Calculated properties

* rhombohedral ordered InAs0.4Sb0.6 (#166): DFT-LDA density of electronic states g(E) within roughly 0.2 eV on either side of the Fermi level 0.552 states/eV per atom
* Ti7AlN2 (Fm-3m): HSE12s density of electronic states g(E) within roughly 0.2 eV on either side of the Fermi level 0.891 states/eV per atom
* trigonal ordered GaP0.75As0.25 (#156), +1% isotropic strain within the (11-20) plane: DFT (PBEsol) lowest optical phonon frequency at Γ (imaginary shown as negative) 55.06 cm^-1
* orthorhombic AlBr2I (#63): DFT (PBEsol) lowest optical phonon frequency at Γ (imaginary shown as negative) -61.14 cm^-1
* chalcostibite CuSbS2 (Pnma), -0.8% biaxial strain in the (001) plane: r2SCAN+D3(BJ)-ATM volume 20.4 Å³ per atom; vs experimental value: unstrained CuSbS2 (Pnma): volume = 20.70 Å³/atom (diffraction)
* tetragonal MoRu2V3 (#123): DFT (PBEsol) density of electronic states g(E) within roughly 0.2 eV on either side of the Fermi level 0.950 states/eV per atom, G_VRH 108.9 GPa, Young's modulus (Voigt–Reuss–Hill average) 287.3 GPa, elastic stiffness coefficient c11 425.8 GPa, elastic stiffness coefficient c12 191.6 GPa, elastic stiffness coefficient c13 175.9 GPa
* tetragonal indium bismuthide (#129): hybrid DFT (HSE06) (remark: without LO-TO splitting) highest Γ-point phonon frequency 129 cm^-1
* Hf5Cr (P4/mmm): DFT (r2SCAN) density of electronic states g(E) within roughly 0.2 eV on either side of the Fermi level 1.154 states/eV per atom, spin polarization around the Fermi energy -20.06 %, largest single-site spin moment (m_max) 2.644 μ_B